Computed values

Ni4SiP [Pnma] by HSE => calculated band gap 0.0 eV
CuY2Ge [Amm2] by r²SCAN => bulk modulus 78 GPa
Ti7NbC16O48 [P-1] by r²SCAN => volume 12 Å³/atom
Mn2FeSn [Imm2] by r²SCAN => bulk modulus 92 GPa
IrCo2 [Cm], single copper impurity atom by r²SCAN => heat of solution of Cu 0.27 eV, heat of solution of Cu at saturation 0.27 eV, change of volume by one atom of Cu 1.2 Å³, excess of the heat at saturation over that from the element 0.00 eV
Cd7Dy2 [P-3m1] by r²SCAN => density 9.09 g/cm³, energy above competing phases 51 meV/atom, states at Fermi level 0.37 per eV per atom
Cd2ZnSe3 [Imm2] by HSE => calculated least direct gap 1.65 eV, calculated band gap with spin-orbit coupling 1.53 eV, density 5.42 g/cm³, energy above competing phases 8 meV/atom; vs experiment: Cd2ZnSe3 (alloy, P63mc): band gap = 1.99 eV (295 K, photoluminescence)
Fe11Co5 [P4/mmm], (110) surface by r²SCAN => surface energy 2.7 J/m2